First-principles data

According to rev-vdW-DF2, trigonal SnZnSe2 [P3m1] (remark: doubtful: the gap is so narrow that the bands may be inverted) has a me* of 0.07 mₑ.

According to PBEsol, YOF [P4/nmm] has a density ρ of 6.000 g cm⁻³, a nearest-neighbor distance averaged over all atoms of 2.268 Å, a lattice constant a of 3.376 Å, a unit-cell parameter c of 6.016 Å and a mean distance between the yttrium site and the 9 closest atoms of 2.376 Å. Experimentally, YOF (phase not stated) has a density of 5.18 g/cm³.

According to LAK, rhombohedral Ga2AlB2N5 [R3m] has a hole effective mass (harmonic mean over directions) of 0.697 mₑ.

According to HSE06, trigonal Sc2BiSb [P3m1] (P3m1 order with 12% unlike pairs) has a computed band-gap energy of 0.00 eV.

At the TM level, triclinic In2SnS5 [P1] shows a computed band-gap energy of 1.73 eV.

At the DSH level, C6H5IN2 [P-1] shows a computed minimum vertical band gap of 3.468 eV.

According to PBEsol, trigonal Ta3V2Mo4 [P-3m1] has an enthalpy of formation of -0.10 eV atom⁻¹.

At the HSE06 level, trigonal Al3B3N3SbP2 [P31m] (+1.5% biaxial strain in the (0001) plane, other dimensions held) shows a computed band-gap energy of 1.23 eV.

According to SevenNet-l3i5 (machine-learned potential), rhombohedral TiPt2Al4 [R-3m] (+1.5% biaxial strain in the (11-20) plane) has an elastic strain energy of 3.993 meV atom⁻¹ and a mean in-plane stress (negative in compression) of 2.623 GPa.

According to r²SCAN, rhombohedral In2Ga5PSb6 [R3m] (at 1 GPa) has a lattice constant a of 4.330 Å, a unit-cell parameter c of 74.59 Å, a density ρ of 5.511 g cm⁻³, a nearest-neighbor distance averaged over all atoms of 2.615 Å, a minimum distance from Sb to its nearest neighbors of 2.633 Å and a maximum distance from Sb to its first-shell neighbors of 2.802 Å.

At the PBEsol level, tetragonal AgCuAl2S4 [I-42m] (+1.5% biaxial strain in the (001) plane) shows a hole effective mass (harmonic mean over directions) of 0.531 mₑ, an elastic strain energy of 2.265 meV atom⁻¹ and a mean in-plane stress (negative in compression) of 1.307 GPa.

According to SevenNet-l3i5 (machine-learned potential), Y4FeNi3 [I4/mmm] (remark: without LO-TO splitting) has a highest-frequency Γ mode without LO–TO splitting of 197 cm-1.

At the MACE-MPA-0 (machine-learned potential) level, tetragonal MgTiN2 [I-42d] shows a bulk modulus of 145 GPa.

At the RS-DDH level, cubic CuGaC4N4 [P-43m] shows a computed minimum vertical band gap of 6.309 eV.

According to mBEEF, B2 CoFe has a net magnetization of 2.40 μB/atom. Experimentally, it has a saturation moment per atom of 2.42 μB (ordered alloy).

According to r2SCAN+D3(BJ), trigonal Pt5S8Se2 [P-3m1] (+3% uniaxial strain along [1-100]) has a computed minimum vertical band gap of 0.757 eV.

According to HSE06, Nb3Cr [P4/mmm] has a N(E) within ~0.2 eV of EF of 0.843 states/eV per atom, a mean magnitude of the group velocity on the Fermi surface of 5.585 10⁵ m/s and a relative total energy (C2/m phase taken as zero) of 2.16 meV atom⁻¹.

According to HSE06, orthorhombic WPtGe [Pnma] (remark: doubtful: the cell's symmetry or starting geometry may have kept it from a lower structure) has a N(E) within ~0.4 eV of EF of 0.401 states/eV per atom.

At the PBEsol level, rhombohedral Ag3Ru4 [R-3m] (-1% biaxial strain in the (0001) plane) shows a V/N of 14.6 A^3/atom.

At the r²SCAN level, orthorhombic Nb2MnIr3 [Cmmm] (spins parallel) (remark: doubtful) shows a V/N of 15.1 A^3/atom.

According to r²SCAN, tetragonal MnFe4Al3 [P4/mmm] (remark: doubtful: it relaxed to a cell whose proportions differ from the given one's by over 8%) has a V/N of 12.7 A^3/atom.

According to DD-RSH-CAM, hexagonal calcium fluoride [P63/mmc] (at 12 GPa) has a computed band-gap energy of 12.31 eV. Experimentally, CaF2 (Fm-3m) at ambient pressure has a band gap of 12.1 eV (bulk).

At the r2SCAN+D3(BJ) level, triclinic C7H7BrN2S [P-1] (at 2 GPa) (remark: doubtful: the cell isn't fully relaxed) shows a V/N of 10.3 A^3/atom. Experiment gives C7H7BrN2S (P-1) at ambient pressure a volume of 11.90 Å³/atom (100 K, diffraction).

According to PBEsol, orthorhombic Cd3SnS3Te [Amm2] has a V/N of 22.5 A^3/atom.